Computed values

r2SCAN predicts that Hg1 Li2 O2 (R-3m, #166) has a magnetization M of 0.00 μ_B/atom.
r²SCAN+U gives F6 Mn1 Np1 (R-3, #148) a largest atom-resolved magnetic moment of 4.24 Bohr magnetons, a magnetization of 0.67 T and an energy by which FM order is favored over the best competing order of 7 meV per magnetic atom.
r2SCAN gives LiYb2Pb (Fm-3m) a shear modulus of 20.9 GPa and an elastic modulus (E) of 53 GPa.
HSE06 predicts that Ba2 P2 Zn1 (Ibam, #72) has a computed electronic band gap of 1.21 eV.
r2SCAN gives MnFe2AlO4(OH)4 (P21) an E<sub>f</sub> of -1.74 eV per atom.
rev-vdW-DF2 gives Bi2 O4 Pb2 S1 (Cmmm, #65) an E<sub>f</sub> of -1.02 eV per atom.
r2SCAN predicts that HgAuF4 (P-1) has a theoretical density of 7.51 g cm⁻³ and a cohesive energy E<sub>c</sub> of 2.51 eV per atom.
HSE06 predicts that Cl1 Po1 Sb1 (P6<sub>3</sub>mc, #186) has a computed minimum direct band gap of 0.78 eV.
PBE gives Pr1 Sn1 (Pm-3m, #221) an E<sub>f</sub> of -0.58 eV per atom.
r2SCAN gives Ge1 Mn4 (I4/m, #87) a volume per atom of 14.2 Å³/atom.
r²SCAN+rVV10 gives Sb2Te2Se (P21/m) a volume per atom of 32.0 Å³/atom. In experiments on Sb2Te2Se (R-3m), the volume is 30.32 Å³/atom (302 K, diffraction).
r2SCAN predicts that As7 La6 Li2 (R-3, #148) has a magnetization M of 0.00 μ_B/atom.